Simulation summary

MACE-MPA-0 (machine-learned potential) run on TaLi5Zn4 [P4/mmm, tetragonal] finished: elastic constant C11 = 88.80 GPa, elastic constant C12 = 28.36 GPa, elastic constant C13 = 29.71 GPa, elastic constant C33 = 42.53 GPa, elastic constant C44 = 33.56 GPa
DFT-HSE06 run on In3Ga4SbAs6 [Cm], -1% biaxial strain in the (001) plane finished: calculated band gap = 0.35 eV
DFT-r2SCAN run on chalcopyrite CuAlS2 [I-42d] finished: volume = 18.3 Å³/atom; vs experiment: volume 18.57 Å³/atom (diffraction)
DFT-PBEsol run on SnSi5N8 [I-4], on the lattice of GeSi5N8 finished: mean distance to the nearest neighbour = 1.729 Å, mean distance from the Sn site to its 4 nearest neighbours = 1.948 Å
DFT-HSE06 run on Mn4FeRu3Ni4Sn4 [P-43m, cubic] finished: density of states within about 0.4 eV of the Fermi level = 0.302 states/eV per atom, spin polarisation near the Fermi level = 19.40 %, largest spin moment on one atom = 4.095 μB
HSE06+D3 run on C6H4Br2S [P21/c, monoclinic] finished: calculated band gap = 3.64 eV
mBJ run on Ba3WO6 [Fm-3m, cubic] finished: mean electron mass = 0.87 m_e
DFT-PBEsol run on Mn4Al4Si3Ge [I4mm], no spin finished: density of states within about 0.4 eV of the Fermi level = 0.948 states/eV per atom, energy relative to the ferromagnetic start = 143.3 meV per Mn atom
PET-OMat-S (machine-learned potential) run on Mo2Co [I4/mcm, tetragonal] finished: bulk modulus = 243 GPa
DFT-r2SCAN run on TaTiRu3Co3 [P-4m2, tetragonal] finished: volume = 12.9 Å³/atom
DFT-HSE06 run on Ca3Hf2Se7 [I4/mmm, tetragonal] finished: calculated smallest direct gap = 1.195 eV
PET-OMAD-S (machine-learned potential) run on K2Mg2SbBi [P4mm, tetragonal] (remark: without LO-TO splitting) finished: top optical phonon = 249 cm-1
vdW-DF3-opt2 run on BaSrHfS4 [Cmmm, orthorhombic], (001) biaxial strain, ε = +1% (remark: doubtful) finished: mean electron mass = 0.25 m_e
DFT-PBEsol run on Ti4FeAu3 [P4/mmm], +0.75% biaxial strain in the (110) plane finished: density of states within about 0.2 eV of the Fermi level = 1.126 states/eV per atom, energy relative to the unstrained cell = 0.883 meV/atom, mean in-plane stress, positive in tension = 1.400 GPa
SevenNet-0+D3(BJ) (machine-learned potential) run on Ba5Bi2OS [P4/mmm] finished: bulk modulus = 32 GPa
DFT-r2SCAN run on Yb3PbC [Pm-3m, cubic] (remark: doubtful: two programs disagree under PBEsol) finished: density of states within about 0.2 eV of the Fermi level = 1.402 states/eV per atom
WC run on Fe2Pd6CuAg [Cm] finished: density of states within about 0.2 eV of the Fermi level = 0.696 states/eV per atom, spin polarisation near the Fermi level = -44.86 %, largest spin moment on one atom = 2.999 μB
DFT-HSE06 run on Mn2N [P42/mnm, tetragonal] finished: largest spin moment on one atom = 3.532 μB; vs experiment: Mn2N (orthorhombic, Pbcn): ordered moment 1.6 μB (for Mn, 120 K)
r2SCAN+D3(BJ) run on C5H8N4O4 [Cc, monoclinic], 4 GPa finished: lowest optical phonon at the zone centre (negative if imaginary) = 75.54 cm⁻¹
DFT-PBEsol run on BaZnPbGa2 [Imm2, orthorhombic] finished: volume = 24.3 Å³/atom
rSCAN run on Nb2TaAl [P4/mmm, tetragonal] finished: energy of formation = -0.20 eV/atom
PBE0 run on Ba2Al2O5 [P4/mmm, tetragonal] finished: calculated smallest direct gap = 3.403 eV
DFT (LDA) run on PbMn2S6 [P-31m, trigonal] (remark: not the ground state) finished: density of states within about 0.2 eV of the Fermi level = 0.650 states/eV per atom, spin polarisation near the Fermi level = 31.19 %, largest spin moment on one atom = 2.407 μB
WC run on Ti2Fe3Al [P4/mmm, tetragonal] finished: volume = 12.2 Å³/atom